According to GGA-PBE, TiNb3Ru8 (space group P-4m2) (in the TiNb3Co8 lattice) has an electronic DOS in a window of about ±0.4 eV centered on the Fermi energy of 0.922 states/eV per atom.

At the LDA level, Ti12In2GaSn (space group P-6m2) (remark: doubtful: it includes the strain energy of another functional's geometry) shows a formation enthalpy of -0.3 eV atom⁻¹.

According to r²SCAN, Sn3Si3N8 (space group Pm) (-1.2% (010) biaxial strain) has a maximum distance from N to its first-shell neighbors of 2.018 Å.

According to GGA-PBEsol, HfSiC2 (space group P63mc) (at 5 GPa) has a mean atomic volume of 13 Å^3/atom.

At the PBEsol+D3(BJ) level, fcc aluminum shows a mean atomic volume of 16 Å^3/atom. As measured, it has a volume of 16.60 Å³/atom (diffraction).

According to PET-OMat-S (machine-learned potential), RuCuAl2 (space group P4/mmm) has a bulk modulus K of 154 GPa.

According to GGA-PBEsol, Ga2Al2P3As (space group Amm2) (sheared by +3.6% between the [001] and [010] axes) has a reciprocal of the direction-averaged inverse hole effective mass of 0.268 m₀, a total energy per atom referenced to zero strain of 5.090 meV atom⁻¹ and a shear stress of 2.167 GPa.

According to GGA-PBEsol, alpha-aluminum hydride (-2.4% (0001) biaxial strain) has an electron effective mass of 0.32 m₀.

At the GGA-PBEsol level, Sr2CeWS6 (space group P4/mmm) (remark: doubtful) shows a largest local magnetic moment (spin contribution) of 0.293 μ_B.

According to GGA-PBE, HfTiN2 (space group Pmmn) (-0.75% (001) biaxial strain) has a calculated E_gap of 0.0 eV.

At the GGA-PBE level, Ba2LaNbSe6 (space group C2/m) shows a formation enthalpy of -1.5 eV atom⁻¹.

According to LDA, ZrTe2 (space group P-3m1) (+1% biaxial strain in the (0001) plane) has an electronic DOS in a window of about ±0.2 eV centered on the Fermi energy of 0.333 states/eV per atom, a mean magnitude of the group velocity on the Fermi surface of 5.199 10⁵ m/s, a total energy per atom referenced to zero strain of 1.596 meV atom⁻¹ and an average in-plane stress (tensile positive) of 0.899 GPa.

According to PBE0, γ-copper(I) bromide has a calculated minimum direct energy gap of 2.890 eV. As measured, it has a band gap of 2.94 eV (cubic, 293 K).

At the r²SCAN level, Sn3SeTe2 (space group P-3m1) (-1.5% (0001) biaxial strain) shows a mean atomic volume of 30 Å^3/atom.

According to GGA-PBEsol, Sn3PtS7Se (space group R3m) (uniaxial [0001] strain of -0.5%) has a mean lateral strain ε_lat of 0.110 %.

At the PET-OMat-S+D3(BJ) (machine-learned potential) level, CsCu2Cl3 (space group Cmcm) (+1.6% (001) biaxial strain) shows a mean atomic volume of 26 Å^3/atom. When unstrained CsCu2Cl3 (Cmcm) is measured, the volume is 26.35 Å³/atom (diffraction).

At the GGA-PBE level, AgFeO2 (silver ferrite) (space group Cmcm) (uniaxial strain ∥ [100]: +3%, transverse dimensions constant) shows a max. Γ phonon freq. (computed cell) of 572.2 cm⁻¹, a largest local magnetic moment (spin contribution) of 3.655 μ_B and a total energy per atom referenced to zero strain of 5.878 meV atom⁻¹.

According to GGA-PBEsol, PbBaZr2O6 (space group P4/mmm) (uniaxial strain ∥ [100]: +2%, transverse dimensions constant) has a total energy per atom referenced to zero strain of 5.024 meV atom⁻¹ and a uniaxial stress (tension positive) of 5.771 GPa.

At the GGA-PBE level, AlNbO4 (aluminum niobate) (space group P-4m2) shows a calculated minimum direct energy gap of 2.284 eV.

At the r²SCAN level, a 2D form of BiSbSeTe2 (+3% uniaxial strain along the shortest lattice vector, other dimensions fixed) shows a conduction band minimum below the vacuum level of 4.6 eV.

At the SevenNet-0 (machine-learned potential) level, MgZnO2 (space group P3m1) shows a mean atomic volume of 12 Å^3/atom.

According to GGA-PBEsol, ZnSnPbCl6 (space group P312) has a calculated density of 4.287 g cm⁻³, a mean NN distance of 2.553 Å, a lattice constant a of 6.790 Å, a unit-cell parameter c of 5.860 Å and a mean distance between the zinc site and the 6 closest atoms of 2.469 Å.

At the r2SCAN+D3(BJ) level, Zr2Se3Te (space group Cm) (+0.5% (100) biaxial strain) shows a total energy per atom referenced to zero strain of 0.447 meV atom⁻¹ and an average in-plane stress (tensile positive) of 0.597 GPa.

At the HSE06 level, Zr2Ge2SeO (space group P4mm) shows a calculated E_gap of 0.0 eV.

According to MACE-MPA-0 (machine-learned potential), Sr3Zr2SnO9 (space group P4/mmm) has a wavenumber of the lowest-lying optical phonon at the Brillouin zone centre (negative if imaginary) of -60.16 cm⁻¹.

At the GW (G0W0@PBE) level, AlBN2 (space group Pm) shows a calculated E_gap of 2.9 eV.

At the PBE0@PBE level, monoclinic GaAlO3 (space group C2/m) shows a calculated E_gap of 5.9 eV. Experiment gives GaAlO3 (alloy, R-3c) a band gap of 6.45 eV (film, XPS energy-loss onset).

According to r²SCAN, MoN (molybdenum mononitride) (space group P6_3mc) (under a pressure of 10 GPa, initially wurtzite-type) (remark: doubtful: it includes the strain energy of another functional's geometry) has an enthalpy relative to the NiAs-type phase of 352.5 meV atom⁻¹.

According to WC, Na2ScBiSb (space group P4/nmm) (+2.4% biaxial strain in the (001) plane) has an electronic DOS in a window of about ±0.2 eV centered on the Fermi energy of 0.907 states/eV per atom.

According to HSE06@PBE, alpha-silicon nitride (uniaxial [1-100] strain of +1.5%) has a calculated E_gap of 6.0 eV. Experiment gives unstrained Si3N4 (P31c) an optical gap of 5.6 eV (powder, diffuse reflectance edge).

At the LDA level, AsGaSe2Te (space group R3m) shows an electronic DOS in a window of about ±0.2 eV centered on the Fermi energy of 0.183 states/eV per atom.

According to GGA-PBE, Ni6MgAlC2 (space group P4/mmm) (+3% biaxial strain in (001), no Poisson relaxation) has a mean NN distance of 2.079 Å, a distance from aluminum to the closest atom in its first coordination shell of 2.616 Å and a maximum distance from Al to its first-shell neighbors of 2.762 Å.